First-principles data

GeSb2Se4 (10-17) [R3m] was studied in r2SCAN+rVV10 (remark: may be polar), where its specific surface energy equals 0.40 J/m^2.
The (130) surface of MnFeB [Fmmm] was studied in DFT (r2SCAN), where its E_vac − EF equals 4.26 eV.
Within r2SCAN+rVV10, w-aluminium nitride (10-10) is found to have an EA (semi-local DFT) of 1.36 eV and a semilocal IP of 6.22 eV. When AlN (P63mc) is measured, the electron affinity is 1.9 eV and the ionisation energy is 9.5 eV (air-exposed epitaxial film, unchanged after sputter and anneal, synchrotron ARUPS).
Within hybrid DFT (HSE06), orthorhombic bismuth orthotantalate is found to have a computed minimum direct band gap of 4.57 eV, a density of 9.04 g/cm3 and an energy relative to competing phases of -34 meV per atom. As measured, BiTaO4 (phase not stated) has a density of 9.149 g/cm³ (from XRD lattice parameters). As measured, BiTaO4 (P-1) has a band gap of 3.06 eV (powder, UV-vis diffuse reflectance).
Ti3Hf [P63/mmc] was studied in DFT (r2SCAN), where its net magnetization equals 0.00 μ_B/atom.
Ti3InN [Pm-3m] was studied in DFT (r2SCAN), where its minimum swap energy ΔE_swap over pairs of unlike atoms equals 3.27 eV.
Within DFT (r2SCAN), the (10-13) surface of CaCuAs [P63/mmc] is found to have a specific surface energy of 1.01 J/m^2.
magnesium aluminum oxide (MgAl2O4) [P21/c] was studied in DFT (r2SCAN), where its depth of the in-gap state of the self-trapped hole equals 2.45 eV and its self-trapping energy of the hole polaron equals 1.046 eV.
Within DFT (r2SCAN), a (331)-oriented surface of nickel (Ni) [Fm-3m] is found to have a specific surface energy of 2.46 J/m^2. Experimentally, Ni (Fm-3m) has a mean surface energy of 1.94 J/m² (at melting point, in vacuum, zero creep).
Within hybrid DFT (HSE06), normal spinel manganese gallium oxide is found to have a computed minimum direct band gap of 3.22 eV and a computed band-gap energy (incl. SOC) of 3.22 eV.
Within rev-vdW-DF2, α-Al2O3 [R-3c] is found to have a net magnetization of 0.00 μ_B/atom.
Within DFT (r2SCAN), Ru2Gd5O12 [C2/m] is found to have a density of 7.59 g/cm3, an energy relative to competing phases of -27 meV per atom and an E_coh of 6.44 eV atom⁻¹.
Zn2SrP2 [P-3m1] was studied in an optimally tuned hybrid (PBE-based), where its tuned short-range Fock exchange fraction α equals 20.5 % and its Wannier function spread (tuning orbital) equals 3.81 Å².
Within DFT (r2SCAN), ZnCdAg2 (103) [P4/mmm] is found to have an E_vac − EF of 4.37 eV.
NbTi3C2 (0001) [R-3m] was studied in DFT (r2SCAN), where its specific surface energy equals 1.98 J/m^2.
Al2ScCON [P63mc] was studied in r2SCAN, harmonic, where its lowest zone-centre optical mode frequency calculated with r2SCAN (negative if imaginary) equals 102 cm^-1, its highest Γ-point phonon frequency without LO-TO splitting (r2SCAN) equals 857 cm^-1, its ω_min at cell-doubling q-points (r2SCAN, negative if imaginary) equals 62 cm^-1, its wavenumber of the largest imaginary mode at the r²SCAN level (written as negative, 0 if absent) equals 0 cm^-1, its highest phonon frequency calculated with r2SCAN equals 857 cm^-1 and its ⟨ωph⟩ (r2SCAN) equals 461 cm^-1.
ScPd7Ge2 [I4/mmm] was studied in DFT (r2SCAN), where its atomic volume equals 16.1 Å³ per atom.
ZnAuPd6 [Fm-3m] was studied in DFT (r2SCAN), where its average surface energy of the equilibrium crystal shape equals 1.46 J/m^2, its ECS flatness equals 1, its crystal elongation from the Wulff construction equals 1, its Wulff shape sphericity Ψ equals 0.93 and its E_form (5 nm NP) equals -0.019 eV atom⁻¹.
cotunnite-type tin(II) chloride [Pnma] was studied in hybrid DFT (HSE06), where its computed energy band gap equals 3.91 eV. In the lab, SnCl2 (Pnma) shows a band gap of 3.9 eV.
Within hybrid DFT (HSE06), GdNa3Br6 [P21/c] is found to have a computed minimum direct band gap of 5.28 eV.
Within r2SCAN+rVV10, skutterudite Ir2Sn3Te3 (0001) [R-3] is found to have a specific surface energy of 1.16 J/m^2.
Within DFT (r2SCAN), CuMnBaAs2 [P4/nmm] is found to have a density of 6.07 g/cm3, an energy relative to competing phases of 12 meV per atom, an E_coh of 3.78 eV atom⁻¹ and an electronic density of states at the Fermi level N(EF) of 0.29 per eV per atom.
cubic PtBaAs (210) was studied in DFT (r2SCAN), where its r2SCAN energy change on adsorption of CO2 without dissociation equals -1.43 eV.
Cd3MgSe4 [Pmn21] was studied in the study of doping limits (r2SCAN+rVV10, against HSE06's band edges), where its p-type pinning energy relative to the VBM equals -0.06 eV and its n-type Fermi-level limit below EC equals -0.58 eV.